Simulation summary

K3ClBr2 in P-3m1 by DD-r²SCANH -> calculated Eg (direct) 7.797 eV
C2F4 in P21/c, at 2 GPa by HSE06+D3 -> calculated Eg (direct) 6.735 eV
Sb2Se2Te in R-3m, under uniaxial strain of -3% in the [0001] direction by HSE06+D3(BJ) -> calculated Eg (direct) 0.421 eV
Rb2ZrBr6 in Fm-3m by r²SCANh -> calculated Eg (direct) 3.781 eV
Fe2BiSbO8 in Immm, under uniaxial strain of +1.6% in the [100] direction by HSE -> calculated Eg (direct) 2.124 eV, largest single-site spin moment (m_max) 4.210 μB, E_strain 2.774 meV/atom, uniaxial tensile stress (negative in compression) 4.789 GPa
SbSeO in I4/mmm by HSE -> calculated Eg (direct) 0.624 eV, harmonic average of the effective mass of holes over crystal directions 0.515 m_e
Mg2Hg5S7 in R3m by vdW-DF-cx (remark: doubtful: the gap is so narrow that the bands may be crossed or inverted) -> calculated Eg (direct) 0.067 eV
21R-SiC, under uniaxial strain of +1.2% in the [1-100] direction by HSE -> calculated Eg (direct) 3.906 eV; vs expt.: unstrained SiC (cubic, F-43m): smallest direct gap 6.0 eV (300 K)
ordered SrLuCuSe1.5S1.5 in Cm by HSE -> calculated Eg (direct) 2.269 eV
Hf2TeSe4S2 in C2 by rVV10 -> calculated Eg (direct) 1.473 eV
AgNaSn2Cl6 in R3 by B3PW91 -> calculated Eg (direct) 4.833 eV
Pb5S3Se2 in R-3m by TASK -> calculated Eg (direct) 1.277 eV
RbCuS in I4/mmm, initially I4/mmm by r²SCANh -> calculated Eg (direct) 2.764 eV
Na2HgS2 in I4/mmm, on the lattice of Na2HgSe2 by DD-RSH-CAM -> calculated Eg (direct) 3.897 eV
GaCl2Br in C2/m, at 3 GPa by mTASK -> calculated Eg (direct) 5.535 eV
ordered CsSr0.5Ca0.5IBr2 in I4/mmm, in the unit cell of Cs2SrMnI2Br4 by M06-SX -> calculated Eg (direct) 5.424 eV
GeSi3C4 in P-4m2, +3% uniaxial strain along [001], other dimensions held by WC -> calculated Eg (direct) 1.557 eV
BaMgBiBr in R-3m by HSE -> calculated Eg (direct) 1.687 eV, harmonic average of the effective mass of holes over crystal directions 0.359 m_e
MgBiO3 in R-3 by HISS+SOC -> calculated Eg (direct) 2.515 eV
h-BN in P63/mmc, +1.2% biaxial strain in the (0001) plane by rev-vdW-DF2 -> calculated Eg (direct) 4.471 eV; vs expt.: BN (hexagonal layered, P63/mmc): smallest direct gap 6.36 eV (film, 300 K, photocurrent excitation spectroscopy)
Zr4Fe2Ni2Bi3Sb in C2 by HSE -> calculated Eg (direct) 1.431 eV
Sr2GeO4 in P21/m by HSE -> calculated Eg (direct) 5.396 eV
Ba4Zr3O10 in I4/mmm by HSE -> calculated Eg (direct) 4.903 eV
VCoSi in F-43m, +1.6% (001) biaxial strain by GGA-PBEsol -> calculated Eg (direct) 0.857 eV